Simulation summary

| compound | symmetry | method | result | expt. |
|---|---|---|---|---|
| BaCaPd2Ga2 | P-3m1 | DFT-r2SCAN | electric field gradient (EFG) Vzz at barium nuclei -12.7 ×10²¹ V/m²; Ba-site field-gradient asymmetry parameter 0.00; absolute value of the nuclear quadrupole coupling constant of barium 72.3 MHz; maximum barium nuclear quadrupole resonance (NQR) frequency 36.1 MHz; electric field gradient (EFG) Vzz at calcium nuclei -0.35 ×10²¹ V/m²; Ca-site field-gradient asymmetry parameter 0.00 | - |
| tetragonal RbAcNb2O7 | No. 123 | DFT-r2SCAN | formation enthalpy -3.1 eV atom⁻¹ | - |
| orthorhombic YNiGa | No. 62 | DFT-r2SCAN | reflectivity at 450 nm 45 %; reflectivity at 550 nm 52 %; reflectivity at 633 nm 57 %; reflectivity at 650 nm 57 % | - |
| monoclinic ScAlO3 | No. 11 | DFT-r2SCAN | VB1–VB2 splitting 0.00 eV | - |
| orthorhombic LaYCu4 | No. 71 | DFT-r2SCAN | ωp 4.36 eV; RMS Fermi velocity 5.01 ×10⁵ m/s; λ × ρ0 14.0 ×10⁻¹⁶ Ω m²; smallest intraband plasma frequency 3.23 eV; largest principal plasma frequency 5.06 eV; product of resistivity and electron mean free path along the most favourable axis 11.2 ×10⁻¹⁶ Ω m² | - |
| cubic EuPd3S4 | No. 223 | DFT-r2SCAN | d ln μ/d ln V of the magnetic moment μ 0.04; B 106 GPa | EuPd3S4 (cubic, charge-ordered NaPt3O4-derived, Pm-3): bulk modulus 109.7 GPa (300 K, synchrotron powder XRD) |
| CsRbMgBr4 | P21/m | r2SCAN+rVV10 | m*_DOS (electrons) 0.36 m₀; conduction band effective density of states Nc at 300 K 5.4e+18 cm⁻³; CB1–CB2 separation 1.53 eV; hole effective mass 1.6 m₀; mdh* 6.8 m₀; effective density of states in the valence band at 300 K 4.4e+20 cm⁻³ | - |
| Rb4VSe4 | P42/nmc | r2SCAN+rVV10 shifted to the HSE06 gap | long-wavelength index of refraction 1.97; high-frequency dielectric constant ε∞ 3.88; index of refraction at 589 nm 2.05; long-wavelength birefringence 0.006; optical birefringence at 589 nm 0.012; optical absorption edge at 1 μm⁻¹ (direct transitions only) 1.94 eV | - |